Compound	Symmetry	System	Functional	Remark	Result	measured
tetragonal Pb<sub>2</sub>CuZr	P4/nmm	(001)-plane biaxial strain: +2.4%	DFT-PBEsol	-	a 4.414 Å; c-axis lattice parameter 8.884 Å; crystallographic density D<sub>x</sub> 10.92 g/cm³; mean nearest-neighbor separation 2.884 Å; shortest Zr–neighbor distance in the first coordination shell 2.978 Å; d<sub>max</sub> from Zr to its first coordination shell 3.292 Å	-
hexagonal Ba<sub>2</sub>Ag<sub>2</sub>PBi	P-6m2	(11-20)-plane biaxial strain: -1.5%	DFT-PBEsol	-	perpendicular strain ε<sub>⊥</sub> along the (11-20) normal 1.095 %	-
CrB-type YSi	-	-	DFT-PBE	-	crystallographic density D<sub>x</sub> 4.481 g/cm³; mean nearest-neighbor separation 2.728 Å; a 4.280 Å; lattice parameter b 10.56 Å; c-axis lattice parameter 3.837 Å; ⟨d<sub>NN</sub>⟩ (Y site, 15-fold coordination) 3.371 Å	density = 4.53 g/cm³ (X-ray), a = 4.251, b = 10.526, c = 3.826 Å (on the paper's own axes)
rhombohedral ordered Sn<sub>0.25</sub>Si<sub>0.75</sub>	R3m	(0001)-plane biaxial strain: +3%	GW (G₀W₀@PBE)	doubtful: the step to a band edge, which was taken from another method's bands, may not hold here	calculated energy band gap 0.43 eV	-
rhombohedral MoVN<sub>2</sub>	R-3m	-	DFT-PBE	doubtful	average DOS within approximately ±0.2 eV of the Fermi level 0.855 states/eV per atom; mean carrier speed at the Fermi energy 3.909 10⁵ m/s	-
trigonal HgCd<sub>3</sub>Se<sub>3</sub>Te	P3m1	-	Stillinger-Weber (force field)	without LO-TO splitting	ω<sub>max</sub>(Γ) 253 1/cm	-
orthorhombic Ti<sub>3</sub>NbC<sub>4</sub>	Pmmm	(001)-plane biaxial strain: -1.2%	DFT-PBEsol	doubtful: the k-mesh, or the interpolation on it, may be too coarse	average DOS within approximately ±0.2 eV of the Fermi level 0.242 states/eV per atom	-
tetragonal ordered CdSe<sub>0.5</sub>Te<sub>0.5</sub>	P-4m2	-	HSE06@PBE	-	calculated direct band gap 1.236 eV	-
cubic MoLaMgTlO<sub>6</sub>	F-43m	-	DFT-PBE	-	formation energy from the elements -2.24 eV per atom	-
tetragonal NbTiPb<sub>2</sub>O<sub>6</sub>	P4/mmm	-	DFT-r2SCAN	doubtful: it includes the strain energy of another functional's geometry	formation energy from the elements -2.37 eV per atom	-
orthorhombic MnPO<sub>4</sub>	Cmcm	(001)-plane biaxial strain: +1%	DFT-PBEsol	-	average DOS within approximately ±0.4 eV of the Fermi level 0.144 states/eV per atom; electron spin polarization in an energy window around E<sub>F</sub> 99.75 %; maximum spin magnetic moment on a single atom 3.624 μ_B	-
tetragonal Zn<sub>2</sub>SnMgO<sub>4</sub>	P-42m	ε_[001] = +0.8%, uniaxial	mBJ	-	calculated direct band gap 1.685 eV	-